Computed values

| crystal | space group | system | lab value | method | remark | result |
|---|---|---|---|---|---|---|
| ordered TaPtSi0.75Ge0.25 | Pm | - | - | HSE06 | - | calculated bandgap energy 0.0 eV |
| BaMnS2O8 | R-3 | neutral V_O (3-fold site), 36-site supercell | - | PBEsol+DMFT | - | highest long-lived on-site d-electron moment in the paramagnetic (PM) phase 4.869 μB; largest instantaneous d-electron local moment 4.883 μB |
| zinc-blende FeN | F-43m | - | volume = 9.99 Å³/atom (diffraction) | LDA | - | cell volume per atom 9 Å³/atom |
| Li5C9PO10 | Cm | dopants far apart | - | PBEsol | - | pairwise interaction energy ΔE_int (positive = repulsive) -2.502 eV |
| Sn2HfF8 | - | Ga substituting for Sn in a sheet, 1 in 8 | - | PBEsol | doubtful | calculated largest spacing between adjacent energy levels near the Fermi level 1.948 eV |
| WFe2Al | P4/mmm | - | - | HSE06 | - | average DOS within approximately ±0.2 eV of the Fermi level 0.440 states/eV per atom; Fermi-surface average of vF 4.062 10⁵ m/s |
| Ta3Mo | C2/m | (100) surface, 9.2 Å film | - | PBEsol | - | workfunction 4.7 eV |
| Ba2Ag3GaAl4 intermetallic | C222 | Sr_Ba, 1 out of 6 | - | r2SCAN+D3(BJ) | doubtful: it includes the strain energy of another functional's geometry | substitution energy -0.2 eV |
| zirconium aluminum carbide Zr2AlC | R-3m | (11-20) face, thickness t = 6.6 Å | - | HSE06 | - | average DOS within approximately ±0.2 eV of the Fermi level 0.583 states/eV per atom |
| cadmium ferrite (CdFe2O4) | I4_1/amd | neutral O_i, 28-site supercell | - | MS-B86bl | - | net spin magnetic moment per cell 0.000 μB; maximum local spin moment 4.045 μB |
| ordered Cs0.75K0.25Cl | Cmmm | neutral Cs_K, 32-site supercell | - | r2SCAN | - | average nearest-neighbor outward relaxation at the defect site 0.178 Å; maximum host-atom displacement Δr_max 0.186 Å |
| titanium(IV) nitride (Ti3N4) | Pnma | - | - | HSE06 | - | mass density 4.818 g/cm³; average nearest-neighbour interatomic distance 1.968 Å; length of lattice vector a 9.278 Å; unit-cell edge length b 2.987 Å; lattice parameter c 9.931 Å; average distance d_avg from Ti to the 6 nearest atoms 2.074 Å |
| cubic chromium mononitride | - | Na_Cr, 1 out of 16 | - | LDA | not the ground state | average DOS within approximately ±0.4 eV of the Fermi level 1.051 states/eV per atom; electron spin polarization in an energy window around EF 37.46 %; maximum local spin moment 1.580 μB |
| LiCN | Pnma | - | volume = 17.69 Å³/atom (diffraction) | PET-OMat-S+D3(BJ) (machine-learned potential) | - | cell volume per atom 16 Å³/atom |
| La3Y12Sc | P4/mmm | neutral Sc-on-La antisite (site 2 of 2), 32-atom cell, from the pure elements | - | r2SCAN | - | ΔEf 0.1 eV |
| Ge2OF4 | Cc | neutral V_F (site 1 of 4), 28-site supercell | - | r2SCAN+rVV10 | - | net spin magnetic moment per cell 1 μB |
| hafnium gold nitride HfAuN | I4/mmm | (100) face, thickness t = 3.9 Å | - | PBEsol | - | IP 4.8 eV |
| CsTiTeSe | Cc | - | - | PBEsol | - | incompressibility 13 GPa |
| Sc2IrPt intermetallic | Cmmm | neutral H_i, 32-atom supercell, elemental reference states | - | HSE06 | doubtful: it includes the strain energy of another functional's geometry | ΔEf 0.0 eV |
| BaIrRh2In4 intermetallic | R-3m | (10-10) face, thickness t = 6.5 Å | - | r2SCAN | - | surface energy per unit area 1.2 J/m^2 |
| MgZn6S6Se | R3m | neutral V_Zn (site 6 of 6), 42-site supercell | - | r2SCAN+D3(BJ)-ATM | doubtful: the moment doesn't fit the electron count, so bands are partly filled on this k-mesh | net spin magnetic moment per cell 1.75 μB; maximum local spin moment 0.292 μB |
| Ge2Bi2S5 | P-3m1 | free-standing 2D crystal, 2-layer-thick film | - | r2SCAN+rVV10 | - | cleavage energy 0.3 J/m^2 |
| Ca2Cu2Ga intermetallic | - | (100) surface slab, around 8 angstroms thick, outermost calcium swapped out for barium | - | PBEsol | - | workfunction 2.3 eV |
| calcium copper silicide CaCu6Si2 | P4/mmm | Sb_Si, 1 out of 8 | - | PBEsol | - | average DOS within approximately ±0.4 eV of the Fermi level 0.292 states/eV per atom |
| UIrAl intermetallic | P-62m | (10-10) face, thickness t = 11.8 Å | - | PBEsol | - | magnetization M 0.6 μ_B/atom |
| ZrNi4Cu intermetallic | F-43m | neutral Ni_Cu, 24-site supercell | - | r2SCAN | - | average nearest-neighbor outward relaxation at the defect site -0.008 Å; maximum host-atom displacement Δr_max 0.032 Å |
| MgZr2Mo | P4/mmm | (110) surface, 7.2 Å film | - | HSE12s | - | calculated bandgap energy 0.0 eV |
| TaRuAu intermetallic | I4mm | (110) face, thickness t = 11.7 Å | - | LAK | doubtful: it includes the strain energy of another functional's geometry | surface energy per unit area 1.7 J/m^2 |
| AgCu9 | C2/m | (100) surface, 8.1 Å film | - | r2SCAN+D4 | - | workfunction 4.3 eV |
| niobium metal (Nb) | Im-3m | Zn_Nb, 1 out of 32 | - | r2SCAN | - | substitution energy 0.0 eV |
| ordered Na0.5Li0.5BeP | P-3m1 | (11-20) face, thickness t = 9.1 Å | - | PBEsol | - | surface energy per unit area 0.8 J/m^2 |
| Ag4Cu intermetallic | P4/nmm | (110) face, thickness t = 8.1 Å | - | HSE06 | - | workfunction 4.1 eV |